| formula | symmetry | case | functional | remark | result | measured |
|---|---|---|---|---|---|---|
| LiCNS | #160 | - | PET-OMAD-S (machine-learned potential) | - | G_VRH 7.43 GPa; VRH Young's modulus 19.33 GPa; c11 19.30 GPa; c12 9.90 GPa; c13 8.38 GPa; c33 72.72 GPa | - |
| ScAlF6 | #148 | - | DFT-r2SCAN | doubtful | hole effective mass (harmonic mean over directions) 7.274 m0 | - |
| Sn4CdSe5 | #87 | - | DFT-HSE06 | - | calculated minimum direct energy gap 0.423 eV | - |
| SnCd2SSe2 | #156 | - | DFT-PBEsol | without LO-TO splitting | ω_max(Γ) 206 cm^-1 | - |
| H2AlI5 | #1 | - | DFT (LDA) | - | average electron effective mass 0.73 m0 | - |
| KNi2Se2 | #139 | at 8 GPa | DFT-PBEsol | - | bulk resistivity at room temperature 73.9 micro-ohm cm | KNi2Se2 (I4/mmm) at ambient pressure: resistivity 350 μΩ cm (polycrystal, 295 K) |
| Sn3Pt2S8Se2 | P3m1 | -1.5% uniaxial strain along [11-20] | PET-OMat-S+D3(BJ) (machine-learned potential) | - | elastic strain energy 1.746 meV per atom; uniaxial stress (tension positive) -1.831 GPa | - |
| Ba2Sr2Pd | #123 | - | AM05 | - | DOS within ~0.2 eV of E_F 0.613 states/eV per atom | - |
| TiCd2 | P6/mmm | - | MS2 | - | DOS within ~0.2 eV of E_F 0.962 states/eV per atom; average band velocity magnitude at E_F 2.797 10⁵ m/s; spin polarization around the Fermi energy 15.99 %; maximum local spin moment 0.653 Bohr magnetons | - |
| Cs2SeSO5 | #1 | - | DFT (LDA) | doubtful: it includes the strain energy of another functional's geometry | formation enthalpy -1.67 eV atom⁻¹ | - |
| ordered Hg0.4Zn0.6S0.6Te0.4 | #160 | - | r²SCAN+SOC | doubtful: it includes the strain energy of another functional's geometry | formation enthalpy -0.50 eV atom⁻¹ | - |
| YNi3Zn2 | #191 | - | DFT-PBEsol | - | volume per atom 14.1 Å³ per atom | - |